Calculated properties

compound  symmetry  system  theory  remark  result  measured
GaAl2N3  Cm, #8  ordered Cm structure with 50% unlike-atom pairs  PBE  -  volume per atom 11.0 A^3/atom  -
V2TaNbO8  C2/m, #12  ε_biax = +3% in the (100) plane  LDA  -  magnetization M 0.31 μB/atom  -
Li2NiZrO4  C2/m  -2.4% uniaxial strain along [010]  PW91  -  hole effective mass mh* harmonically averaged over directions 1.412 m₀; largest on-site spin moment 1.527 μB; elastic strain energy 4.974 meV per atom; stress along the uniaxial loading direction (positive for tension) -6.796 GPa  -
WSe3  P4/ncc  -  PBE0  -  calculated direct band gap 1.773 eV  -
L12 CuNi3  -  at 6 GPa  LDA (VWN)  -  calculated energy gap 0.00 eV  -
MnZn  Pm-3m  -  PBEsol  doubtful  spin polarization near EF -44.56 %; Voigt–Reuss–Hill shear modulus 40.01 GPa; aggregate Young's modulus Y (VRH) 109.2 GPa; C11 137.5 GPa; C12 133.9 GPa; C44 124.8 GPa  -
beta-lead(IV) oxide  -  uniaxial strain ε = +1.6% along [110]  WC  -  volume per atom 14.9 A^3/atom  unstrained PbO2 (P42/mnm): volume = 13.87 Å³/atom (diffraction)
AlB2-type niobium diboride  P6/mmm, #191  uniaxial strain ε = -2% along [0001]  r2SCAN  without LO-TO splitting  maximum zone-center phonon frequency (no LO-TO splitting) 780 cm-1  -
MgSn2SSe2  P-3m1, #164  -  r²SCANh  -  calculated direct band gap 0.596 eV  -
LaFe2P2  I4/mmm  -1.6% biaxial strain in the (001) plane  PBE  -  perpendicular strain ε⊥ along the (001) normal 2.250 %  -
Ga6AlAs6Sb  Cm, #8  ε_biax = +0.8% in the (001) plane  GFN1-xTB (tight binding)  -  elastic strain energy 0.900 meV per atom; mean biaxial stress (tension positive) 0.733 GPa  -
WSeTe  P63mc  -  PBE+D3(BJ)  -  lowest optical phonon frequency at Γ (imaginary shown as negative) 27.53 cm-1; mean electronic dielectric constant ε∞ 15.09  -